DFT results

Within r2SCAN+D3(BJ), a sheet of GaS (space group P63mc) (3 layers) is found to have an ionization potential of 6.00 eV. When GaS (P63/mmc) is measured, the ionisation energy is 6.5 eV (ultraviolet photoemission in ultrahigh vacuum). Within PET-OMat-S (machine-learned potential), GaAs(110) surface (10.0 Å film) is found to have a surface energy of 0.55 J/m². As measured, it has a surface energy of 0.76 J/m² (single crystal, (110) face, double cantilever beam). Within vdW-DF-cx, ZrTi2N3 (space group C2/m) is found to have a density of states within about 0.4 eV of the Fermi level of 0.424 states/eV per atom. Within GGA-PBEsol, ordered InP<sub>0.2</sub>As<sub>0.2</sub>Sb<sub>0.6</sub>(11-20) surface (space group R3m, rhombohedral) (6.7 Å film) is found to have an electron affinity of 4.52 eV. Within GGA-PBEsol, the (001) surface of Pd3Ni (space group C2/c) (4.4 Å film) is found to have a mean distance to the nearest neighbour of 2.552 Å, a distance between the film's outermost nuclei of 2.272 Å and a shortest distance between two atoms of 2.403 Å. Within revPBE, ordered Mg<sub>0.25</sub>Cd<sub>0.25</sub>Zn<sub>0.5</sub>S(11-20) surface (space group P3m1, trigonal) (3.9 Å film) is found to have a computed band gap of 3.19 eV. InN(10-10) surface (12.3 Å film) was studied in DFT-LDA, where its electron affinity equals 5.03 eV. In experiments on InN (P63mc), the electron affinity is 5.8 eV. ZrHf<sub>2</sub>STe<sub>5</sub> (space group Cm, monoclinic) was studied in DFT-LDA, where its density of states within about 0.4 eV of the Fermi level equals 0.280 states/eV per atom.